Calculated properties

Compound  Space group  System  Functional  Remark  Highest phonon wavenumber at q = 0 (without LO–TO splitting) [cm⁻¹]  measured
orthorhombic HfSi  Cmmm, No. 65  using the TiSi cell parameters  GGA-PBEsol  without LO-TO splitting  410  -
tetragonal GeSi6Sn  P-42m, No. 111  -  GGA-PBEsol  without LO-TO splitting  463  -
orthorhombic Al3As2GaP2  Fmm2, No. 42  -  GGA-PBEsol  without LO-TO splitting  416  -
tetragonal AsMg2RbSe  I-4m2, No. 119  -0.5% equibiaxial strain in (001)  PBEsol+D3  without LO-TO splitting  328  -
CuAu-I ordered InGaAs2  P-4m2  -0.75% biaxial strain in the (001) plane  GGA-PBE  without LO-TO splitting  228  -
rhombohedral F2HNa  R-3m, No. 166  -  PBE+D4  without LO-TO splitting  1583  highest zone-centre phonon = 1500 cm⁻¹ (A2u, HF2 asymmetric stretch, broad band, vibrational and neutron spectroscopy)
4H-SiC  P63mc  +0.5% biaxial strain in the (10-10) plane  GGA-PBEsol  without LO-TO splitting  896  unstrained SiC (3-layer polytype, F-43m): highest zone-centre phonon = 795 cm⁻¹ (Raman)
PtSe2  -  2D form, biaxially strained in plane by +3%  GGA-PBEsol  without LO-TO splitting  226  -
vaterite CCaO3 (Ama2 model)  -  at a pressure of 5 GPa  GGA-PBE  without LO-TO splitting  1551  CCaO3 (Pnma) at ambient pressure: highest zone-centre phonon = 1575 cm⁻¹ (298 K, Raman spectroscopy)
tetragonal GeSiTi2V2  P4mm, No. 99  -  PET-OMat-S (machine-learned potential)  without LO-TO splitting  379  -
trigonal MnNbP2  P-3m1, No. 164  -  PET-OMat-S (machine-learned potential)  without LO-TO splitting  355  -
orthorhombic NbO4Ti  Pmn21, No. 31  -  PET-MAD-S 1.6 (machine-learned potential)  without LO-TO splitting  684  -
rhombohedral Al3Co  R-3m, No. 166  -  EAM (force field)  doubtful: it relaxed to a cell whose proportions differ from the given one's by over 8%; without LO-TO splitting  310  -
tetragonal AgNi  P4/mmm, No. 123  -  PET-OMat-S (machine-learned potential)  without LO-TO splitting  223  -
tetragonal CO2Ti2  I-4m2, No. 119  -  BLYP  without LO-TO splitting  719  -
trigonal STeV  P-3m1, No. 164  -  DFT-LDA  doubtful; without LO-TO splitting  388  -
orthorhombic B2CoMn  Pmn21, No. 31  -  PET-OMat-S (machine-learned potential)  without LO-TO splitting  727  -
Rb2NbPAs  Immm  -  SevenNet-0 (machine-learned potential)  without LO-TO splitting  199  -
PdNiZn2  Pmmm  -  PET-OMat-S (machine-learned potential)  without LO-TO splitting  221  -
AuTlTe2  I-4m2  -1.5% biaxial strain in the (001) plane  r²SCAN  without LO-TO splitting  130  -
tetragonal BrCl2Na3  I4/mmm, No. 139  +3% biaxial strain in (110), no Poisson relaxation  GGA-PBEsol  without LO-TO splitting  189  -
fluorite CdF2  Fm-3m, No. 225  -  r²SCAN  without LO-TO splitting  312  highest zone-centre phonon = 315 cm⁻¹ (300 K, Raman scattering)
triclinic O2Si  P1, No. 1  -  GGA-PBEsol  without LO-TO splitting  1181  O2Si (rutile (stishovite), P42/mnm): highest zone-centre phonon = 967 cm⁻¹ (Raman scattering)
InAlO3  I4/mcm  on the lattice of YAlO3  GGA-PBE  without LO-TO splitting  733  -
AlN  -  -1% axial strain in the [11-20] direction  GGA-PBE  without LO-TO splitting  710  AlN (F-43m): highest zone-centre phonon = 646 cm⁻¹ (film, infrared spectroscopic ellipsometry)
tetragonal Al2BaHfO6  P4/mmm, No. 123  -  MACE-MPA-0 (machine-learned potential)  without LO-TO splitting  842  -
rhombohedral AlMg  R-3m, No. 166  -2% axial strain in the [1-100] direction  MEAM (force field)  without LO-TO splitting  293  -
cubic AgCdSb  F-43m, No. 216  -  GGA-PBEsol  without LO-TO splitting  134  -
orthorhombic O4TiZr  Cmmm, No. 65  -2.4% biaxial strain in (100), no Poisson relaxation  GGA-PBE  without LO-TO splitting  818  unstrained O4TiZr (alloy, Pbcn): highest zone-centre phonon = 799 cm⁻¹ (Raman spectroscopy)
hexagonal CuTi  P-6m2, No. 187  -0.8% equibiaxial strain in (0001)  EAM (force field)  doubtful: it relaxed to a cell whose proportions differ from the given one's by over 8%; without LO-TO splitting  283  -
rhombohedral HfO4V  R-3m, No. 166  -  PET-OMat-S (machine-learned potential)  without LO-TO splitting  577  -
rhombohedral C2MoSi  R3m, No. 160  -  GGA-PBEsol  without LO-TO splitting  778  -